Li2AgSn (F-43m): calculated and measured properties

Volume: calculated: AM05 17.09 Å³/atom; DFT (r2SCAN) 17.5 Å³/atom; PET-OMAD-S (machine-learned potential) 17 Å³/atom; RPBE 18.75 Å³/atom; DFT (PBEsol) 17.02 Å³/atom; rev-vdW-DF2 18.14 Å³/atom; DFT (PBE) 17.89 Å³/atom; PBEsol+D3(BJ) 16.03 Å³/atom; PW91 17.92 Å³/atom; r2SCAN+SOC 17.49 Å³/atom; MACE-MPA-0 (machine-learned potential) 17.79 Å³/atom; HISS 17.58 Å³/atom; DFT (LDA) 16.33 Å³/atom; hybrid DFT (HSE06) 17.58 Å³/atom | experiment: 17.58 Å³/atom (diffraction)
Lattice constant a: calculated: DFT (PBEsol) 6.481 Å; DFT (r2SCAN) 6.534 Å; DFT (PBE) 6.59 Å | experiment: 6.552 Å (diffraction)